Benchmark for AuLiF6 (R-3)

Lattice constant c
- calculated, r2SCAN: 13.64 Å
- calculated, PBEsol: 13.64 Å
- experiment: 13.716 Å (299 K, synchrotron powder XRD)

Lattice constant a
- calculated, PBEsol: 5.014 Å
- calculated, r2SCAN: 4.963 Å
- experiment: 4.995 Å
- experiment: 5.003 Å (299 K, synchrotron powder XRD)